Computed values

crystal, symmetry, system, theory, remark, result, expt.
trigonal GaAl2P3, "P3m1, No. 156", "Ge_Ga defect, 25% Ge doping", DFT-PBEsol, doubtful, net spin magnetic moment per cell 0.443 μB; maximum site-projected spin moment 0.060 μB, -
orthorhombic WMo, "Cmme, No. 67", "W_Mo× defect, 36-atom host supercell, Mo-rich regime", RPBE, doubtful: it includes the strain energy of another functional's geometry, defect formation enthalpy ΔH_f -0.02 eV, -
cubic PbGe, "F-43m, No. 216", "(110) slab, t_film = 4.5 Å", DFT-PBE, -, electron affinity χ 4.00 eV, -
trigonal InBPSb, "P3m1, No. 156", -, WC, doubtful: the gap is so narrow that the bands may be inverted, effective mass of electrons 0.26 m0, -
In3AlN4, P3m1, -, HSE06@PBE, -, calculated E_g (direct) 1.227 eV, -
rhombohedral Fe3Ni2, "R-3m, No. 166", -, EAM (force field), -, mean atomic volume 11.2 Å^3/atom, -
monoclinic Hf2Ti2N4BrCl3, "Pm, No. 6", -, SevenNet-0+D3(BJ) (machine-learned potential), -, bulk modulus 38 GPa, -
LiNbO2, P63/mmc, "neutral O vacancy, 32-atom cell, from the pure elements", DFT-r2SCAN, -, defect formation enthalpy ΔH_f 6.13 eV, -
trigonal Sc2VN3, "P-3m1, No. 164", -, DFT-PBE, -, electronic DOS in a window of about ±0.2 eV centered on the Fermi energy 0.294 states/eV per atom; G_H 170.8 GPa; aggregate Young's modulus Y (VRH) 411.9 GPa; stiffness matrix element C11 455.6 GPa; stiffness matrix element C12 124.4 GPa; stiffness matrix element C13 115.5 GPa, -
cubic MgNi2Ga, "Fm-3m, No. 225", "(110) slab, t_film = 4.1 Å", DFT-r2SCAN, -, E_vac − E_F 3.84 eV, -
monoclinic Sc3InGaN5, "Cm, No. 8", "Zr_Sc defect (site 3 of 3), on 1 of 9 sublattice sites", LAK, doubtful: it includes the strain energy of another functional's geometry, ΔE_sub 0.87 eV, -
Mg3ZnO4, -, "film, in (100) orientation,, about 8 Å thick, with cadmium in place of the outermost magnesium", DFT-PBE, -, electron affinity χ 3.86 eV, -
monoclinic In2Al3Ga3N2As6, "C2, No. 5", -, PBEsol0, -, calculated bandgap 0.00 eV, -
cubic SnS2 (tin(IV) sulfide), "Fd-3m, No. 227", "(001) slab, t_film = 10.6 Å", HSE06@PBE, -, electron affinity χ 4.91 eV, "SnS2 (2H polytype, hexagonal layered, P-3m1): electron affinity 4.16 eV (single crystal, (001) face, 300 K, IPES and XPS secondary electron cut-off)"
trigonal Mg3STe2, "P3m1, No. 156", "(11-20) slab, t_film = 10.9 Å", HSE06@PBE, -, calculated bandgap 3.08 eV, -
Sn2Ge6S3Se5, -, nanosheet, DFT (LDA), -, ionization energy 4.65 eV, -